- orthorhombic Ca₂ZnAs₂ (Cmc2₁): DFT (r2SCAN) mean atomic volume 23.7 Å3/atom
- Sr2TaO3N (Cmcm): DFT (r2SCAN) mean atomic volume 14.8 Å3/atom
- monoclinic Ag₂Al₂SeS₃ (C2): DFT (r2SCAN) mean atomic volume 22.0 Å3/atom
- tetragonal Cs₂SrV₄O₁₂ (P4/mmm): DFT (r2SCAN) mean atomic volume 18.5 Å3/atom [measured: volume = 18.40 Å³/atom (diffraction)]